{"formula": "TlAl2CAs", "sg": "P4mm", "xc": "DFT (LDA)", "energy of formation [eV/atom]": 0.17}
{"formula": "CoNi3Si8", "sg": "Pmmm", "case": "+0.75% biaxial strain in the (001) plane", "xc": "DFT-r2SCAN", "longest distance from Ni to its first shell of neighbours [Å]": 2.338, "strain normal to the (001) plane [%]": -0.497}
{"formula": "α-AgSbS2", "sg": "C2/c", "case": "+1.5% uniaxial strain along [001]", "xc": "DFT-r2SCAN", "longest distance from Ag to its first shell of neighbours [Å]": 2.640, "mean transverse strain [%]": -0.559}
{"formula": "Si", "sg": "C2/m", "case": "+2.4% uniaxial strain along [100]", "xc": "Tersoff (force field)", "lowest optical phonon at the zone centre (negative if imaginary) [cm⁻¹]": 98.07}
{"formula": "orthorhombic MgGeN2", "sg": "Pna21", "case": "-0.75% biaxial strain in the (001) plane", "xc": "PBEsol+D3", "volume [Å³/atom]": 11.8}
{"formula": "Mn2FeNi", "sg": "P4/mmm", "case": "+0.5% biaxial strain in the (100) plane", "xc": "DFT-PBEsol", "remark": "doubtful", "volume [Å³/atom]": 10.3}
{"formula": "PdCo3", "sg": "P-6m2", "xc": "MACE-MPA-0 (machine-learned potential)", "lowest optical phonon at the zone centre (negative if imaginary) [cm⁻¹]": 93.28}
{"formula": "CaInAs", "sg": "P-62m", "xc": "MS2", "density of states at the Fermi level [states/eV per atom]": 0.508}
{"formula": "CoSb2Te4", "case": "nanosheet, -0.75% biaxial strain in its plane", "xc": "DFT-PBE", "work function [eV]": 4.06}
{"formula": "MoP", "sg": "Pnma", "xc": "DFT (LDA)", "calculated band gap [eV]": 0.00, "experiment": "MoP (P-6m2): band gap = 0 eV (a metal, no gap)"}
{"formula": "CsTiSSe", "sg": "Pmm2", "xc": "DFT-PBE", "net moment [μB/atom]": 0.25}
{"formula": "Nb2O5", "sg": "I4/mmm", "case": "at 2 GPa", "xc": "DFT-PBEsol", "volume [Å³/atom]": 18.5, "experiment": "Nb2O5 (C2/c) at ambient pressure: volume = 11.91 Å³/atom (diffraction)"}
{"formula": "Sr3SnTiO7", "sg": "I4mm", "xc": "rigid-ion Morse (force field)", "volume [Å³/atom]": 13.8}
{"formula": "GaP", "sg": "Pa-3", "xc": "DFT-PBE", "calculated band gap [eV]": 0.19, "experiment": "GaP (phase not stated): band gap = 2.24 eV (indirect, fundamental absorption edge)"}
{"formula": "InGaAs2", "sg": "P3m1", "case": "+1.5% biaxial strain in the (11-20) plane", "xc": "DFT-r2SCAN", "lattice constant a [Å]": 4.189, "lattice constant c [Å]": 6.967, "density [g/cm³]": 5.309, "mean distance to the nearest neighbour [Å]": 2.524, "shortest distance from In to its first shell of neighbours [Å]": 2.605, "longest distance from In to its first shell of neighbours [Å]": 2.677}
{"formula": "WP", "sg": "Fm-3m", "xc": "TPSS", "calculated band gap [eV]": 0.00, "experiment": "WP (Pnma): band gap = 0 eV (a metal, no gap)"}
{"formula": "LaSc2AlO6", "sg": "R32", "xc": "DFT-PBEsol", "mean electron mass [m_e]": 0.54}
{"formula": "SrCaPbTiO6", "sg": "I-4", "case": "-1.5% biaxial strain in the (001) plane", "xc": "MACE-MPA-0 (machine-learned potential)", "energy relative to the unstrained cell [meV/atom]": 4.374, "mean in-plane stress, positive in tension [GPa]": -3.582}
{"formula": "SnSiSe4", "sg": "C2", "case": "-1.5% biaxial strain in the (010) plane", "xc": "DFT-PBEsol", "mean electron mass [m_e]": 0.35}
{"formula": "SmLaCrGa6", "sg": "F-43m", "xc": "DFT-PBE", "net moment [μB/atom]": 0.82}
{"formula": "BN", "sg": "P63/mmc", "xc": "optB88-vdW", "remark": "doubtful", "hole mass (harmonic mean over directions) [m_e]": 1.173}
{"formula": "hcp Sc", "sg": "P63/mmc", "xc": "DFT-PBEsol", "density of states within about 0.2 eV of the Fermi level [states/eV per atom]": 1.946}
{"formula": "Ga2TeSe", "sg": "R3m", "case": "at 4 GPa", "xc": "SCAN", "calculated smallest direct gap [eV]": 0.578, "experiment": "GaTe0.5Se0.5 (alloy, monoclinic, C2/m): band gap = 1.8 eV (nanostructure, photoluminescence)"}
{"formula": "In2SbBr", "sg": "Cm", "xc": "PBE+D3(BJ)", "shear modulus (Hill average) [GPa]": 8.21, "Young's modulus (Hill average) [GPa]": 20.97, "Poisson's ratio (Hill average)": 0.277}
{"formula": "stannite CuZn2InSe4", "case": "at 1 GPa", "xc": "PET-MAD-S 1.6+D3(BJ) (machine-learned potential)", "remark": "without LO-TO splitting", "top optical phonon [cm-1]": 227}
{"formula": "Co2NiIn", "sg": "I4/mmm", "xc": "SevenNet-0 (machine-learned potential)", "shear modulus (Hill average) [GPa]": 29.41, "Young's modulus (Hill average) [GPa]": 82.78, "elastic constant C11 [GPa]": 169.3, "elastic constant C12 [GPa]": 154.4, "elastic constant C13 [GPa]": 128.7, "elastic constant C33 [GPa]": 178.4}
{"formula": "SiC", "sg": "P-6m2", "xc": "GFN1-xTB (tight binding)", "volume [Å³/atom]": 11.5, "experiment": "SiC (R3m): volume = 10.33 Å³/atom (diffraction)"}
{"formula": "2H-AlN", "xc": "DFT-PBEsol", "remark": "without LO-TO splitting", "top optical phonon [cm-1]": 715, "experiment": "AlN (F-43m): highest zone-centre phonon = 646 cm⁻¹ (film, infrared spectroscopic ellipsometry)"}
{"formula": "RbTiV2O7", "sg": "P2/c", "xc": "PBE+U", "energy of formation [eV/atom]": -2.64}
{"formula": "Mn3GaN", "sg": "Pm-3m", "xc": "AM05", "volume [Å³/atom]": 10.4, "experiment": "volume = 11.85 Å³/atom (diffraction)"}
{"formula": "cubic BaTiO3", "sg": "Pm-3m", "xc": "DFT-PBEsol", "volume [Å³/atom]": 12.8, "experiment": "volume = 13.14 Å³/atom (298 K, diffraction)"}
{"formula": "Li3Bi", "sg": "P63/mmc", "case": "-2.4% uniaxial strain along [0001]", "xc": "GLLB-SC", "hole mass (harmonic mean over directions) [m_e]": 0.310}